DFT results

| formula | symmetry | case | observed | method | theoretical direct gap Eg,dir [eV] |
|---|---|---|---|---|---|
| In2PSb | Cm | (010) surface, 8.8 Å film | - | DFT (LDA) | 1.044 |
| ordered Rb0.2K0.8F(100) | C2/m | 11.0 Å thick film | - | HISS | 6.508 |
| Ge2Sb2SeTe4(010) | Cm | 11.8 Å thick film | Ge2Sb2SeTe4 (alloy, R-3m): band gap 0.59 eV (film, FTIR reflectance and ellipsometry) | DFT (r2SCAN) | 0.931 |
| InGa3Al2N6 | C2 | (100) surface, 9.6 Å film | - | hybrid DFT (HSE06) | 2.869 |
| Ba2CaS3 | Immm | (100) surface, 8.6 Å film | - | DFT (LDA) | 2.132 |
| CaZnTeO5(110) | C2/c | 10.1 Å thick film | - | HISS+SOC | 4.944 |
| ordered Ga0.4Al0.6N(001) | I4/mmm | 10.3 Å thick film | Ga0.4Al0.6N (alloy, P63mc): band gap 5.0 eV (film, 10 K, band-edge photoluminescence peak) | DFT (PBEsol) | 2.749 |
| K2Li2SnTe4 | Fmm2 | - | - | OFR2 | 1.296 |
| Y2SSe2(010) | Immm | 11.2 Å thick film | - | WC | 1.335 |
| Al2BAs3 | Imm2 | - | - | WC | 0.940 |
| RbSbO2 | C2/c | (001) surface, 9.3 Å film | - | HSE12s+SOC | 3.397 |
| SbS2 | C2/m | freestanding sheet, layer number N = 1 | - | HSEsol | 2.297 |
| PbAt2 | R-3m | freestanding sheet, 2 ML | - | DFT (LDA) | 1.889 |
| SrHOI(010) | Pnma | 8.4 Å thick film | - | DFT (PBEsol) | 3.551 |
| CdTiTeO6(11-20) | P312 | 7.7 Å thick film | - | GW (G0W0@PBEsol) | 4.319 |
| In4HgSe3 | Pmn21 | (010) surface, 8.0 Å film | - | r²SCAN+D4 | 0.575 |
| KCuH2 | C2/m | - | - | hybrid DFT (HSE06) | 2.638 |
| Ga2Al2NP3(11-20) | P3m1 | 5.5 Å thick film | - | PBEsol+D3 | 1.248 |
| Ca2NH | Fd-3m | - | - | hybrid DFT (HSE06) | 2.504 |
| HfPt2S3Se3 | Cm | freestanding sheet, layer number N = 1 | - | HSE03 | 1.619 |
| wurtzite MgS(11-20) | - | 18.1 Å thick film | - | hybrid DFT (HSE06) | 4.528 |
| ordered InCl0.6I0.4 | C2/m | - | - | SCAN+rVV10 | 1.689 |
| Rb2NaIrBr6(10-10) | P-3m1 | 12.7 Å thick film | - | hybrid DFT (HSE06) | 3.349 |
| ordered Cd0.5Hg0.5S(010) | Pmc21 | 14.3 Å thick film | - | DFT (r2SCAN) | 1.090 |
| CaZnAs(010) | C2/m | 12.6 Å thick film | - | hybrid DFT (HSE06) | 1.140 |
| CdZn2S3 | P31m | (10-10) surface, 11.7 Å film | - | r²SCAN+D3(BJ)-ATM | 2.582 |
| Sr2SnS3 | C2/c | - | - | DFT (PBEsol) | 1.816 |
| CsBH4 | - | (001) slab, ~14 Å thick, indexed on the ordered crystal's axes, outermost H replaced by Cl | - | BLYP | 1.640 |
| WMo2Se4Te2 | Cm | sheet, 2 layers | - | HSE06+D3(BJ) | 1.283 |
| YBiO3 | R-3 | - | YBiO3 (defective fluorite-type cubic, Fm-3m): smallest direct gap 3.6 eV (film, spectroscopic ellipsometry and optical transmission) | MS0 | 2.898 |
| PbBi2Po4 | R-3m | freestanding sheet, 2 ML | - | hybrid DFT (HSE06) | 0.558 |
| TlPO3(001) | P21/c | 12.1 Å thick film | - | N12 | 4.274 |